DFT results

Formula; Symmetry; System; Functional; Remark; Volume [Å³ per atom]; lab value
Pd₃Au; #139; -; r²SCAN; -; 15.6; -
Pb₂Sb₂O₄BrCl; #38; -; r²SCAN; -; 19.6; -
sodium aluminum dioxide; #122; -; GGA-PBEsol; -; 12.2; -
β-dialuminium titanium pentaoxide; #63; -0.75% biaxial strain in the (100) plane; GGA-PBEsol; -; 10.1; -
Sc6Ir3NiPd2; Cmmm; -; HSE; -; 16.9; -
hawleyite (cadmium(II) sulfide); -; -; GGA-PBEsol; -; 24.8; volume 24.81 Å³/atom (diffraction)
YIrPO; P4/nmm; -; rSCAN; -; 15.6; -
TaNbCuAl₃; #160; +1% uniaxial strain along [1-100]; PET-MAD-S 1.6 (machine-learned potential); -; 15.0; -
Rh₃Cu₂In; #123; -; r²SCAN; -; 14.0; -
In₄NP₂Sb; #156; -; r²SCAN; -; 25.1; -
Ti₂ZrVGe₂; #115; -; SG4; -; 16.4; -
BaSrAg₂Zn₂; #164; -; PET-OMAD-S (machine-learned potential); -; 26.4; -
MgZnSe₂; #115; -; HSE03; -; 24.7; -
BeO; F-43m; at 8 GPa; GGA-PBEsol; -; 6.6; BeO (P63mc) at ambient pressure: volume 6.90 Å³/atom (diffraction)
Be₂CdZn₂S₅; #160; +1% biaxial strain in the (11-20) plane; MACE-MPA-0 (machine-learned potential); -; 19.1; -
Ta₂TiN₃; #190; -; LAK; -; 11.4; -
Ta₂W₂MoN₅; #156; +2.4% uniaxial strain along [0001]; GGA-PBEsol; -; 10.4; -
BaCuSn; Imm2; -; PET-OMat-S (machine-learned potential); -; 28.5; -
Mn₂SiSe₄; #65; -; r²SCAN; -; 21.5; -
In₂Al₃P₄Sb; #8; -; r²SCAN; -; 24.0; -
LiSnAs; #166; -1% biaxial strain in the (10-10) plane; SOGGA; -; 21.1; -
WTiV₂C₄; #25; -; SevenNet-0 (machine-learned potential); -; 9.8; -
Au₅Al₃; #65; -; PET-OMat-S (machine-learned potential); doubtful: it relaxed to a cell whose proportions differ from the given one's by over 8%; 16.9; -
YAl₂GaN₄; #25; -; r²SCAN; -; 12.3; -
TaNi2; Cmmm; -; GGA-PBEsol; -; 12.7; TaNi2 (I4/mmm): volume 13.23 Å³/atom (diffraction)
Cs₆AgAu₃I₂; #107; -; AM05; -; 42.4; -
Be₃CdZn₂Se₆; #156; -; PET-OMat-S (machine-learned potential); -; 21.4; -
SrAuGa₃; #107; -; OFR2; -; 20.5; -
GeO; Imm2; -; r²SCAN+rVV10; -; 19.8; -
SnGeS₄; #82; +4.5% biaxial strain in the (100) plane; HSE; -; 29.0; -
RbH₂SeI; #51; -; r²SCAN+D3(BJ)-ATM; -; 32.0; -
PtN₂O₂; #166; at 2 GPa; LDA; -; 12.0; -